- trigonal C₇Te₂Zr₈ (0001) in P3̄m1, #164: r2SCAN meta-GGA E_vac − EF 4.44 eV
- o-zirconium(IV) nitride: r2SCAN meta-GGA atomic volume 11.8 A^3/atom; vs lab value: Zr3N4 (I-43d): volume 10.94 Å³/atom (diffraction)
- ReTe2 in P-1: HSE06 hybrid DFT computed electronic band gap 0.88 eV
- rhombohedral boron subphosphide in R3̄m, #166: r2SCAN meta-GGA ρ 2.61 g/cm3, decomposition energy (negative if stable) -188 meV atom⁻¹; vs lab value: density 2.597 g/cm³ (boron carbide type, 300 K, X-ray)